Computed values

| crystal | space group | case | theory | remark | result | expt. |
|---|---|---|---|---|---|---|
| In2AlP2As | P-3m1 | - | DFT (PBE) | - | D(E) averaged from about 0.2 eV below to about 0.2 eV above E_F 0.423 states/eV per atom | - |
| IrPtSi2 | Pmn21 | - | PET-OMat-S (machine-learned potential) | - | cell volume per atom 14.9 A^3/atom | - |
| AlBN2 | P-4m2 | under biaxial strain of +2% in the (110) plane | r²SCAN+D3(BJ) | - | reciprocal of the direction-averaged inverse hole effective mass 0.687 mₑ; energy difference ΔE with respect to the unstrained lattice 8.740 meV/atom; average in-plane stress (tensile positive) 9.034 GPa | - |
| 1T-PtSe2 | - | under biaxial strain of +2.4% in the (0001) plane | PBE+D3(BJ) | - | cell volume per atom 20.1 A^3/atom | unstrained PtSe2 (P-3m1): volume = 20.18 Å³/atom (diffraction) |
| In3NPAs | P3m1 | - | DFT (PBEsol) | without LO-TO splitting | highest-frequency Γ mode without LO–TO splitting 486 cm-1 | - |
| ordered Ga0.8Al0.2P0.2As0.8 | R3m | under biaxial strain of +2% in the (0001) plane | DFT (PBEsol) | - | theoretical E_g (direct) 0.471 eV | - |
| Au2Cu2In3Sn | Pmm2 | under biaxial strain of -2% in the (010) plane | PET-OMat-S (machine-learned potential) | - | energy difference ΔE with respect to the unstrained lattice 4.667 meV/atom; average in-plane stress (tensile positive) -1.723 GPa | - |
| GaAs | - | - | r2SCAN meta-GGA | - | cell volume per atom 22.9 A^3/atom | volume = 22.59 Å³/atom (diffraction) |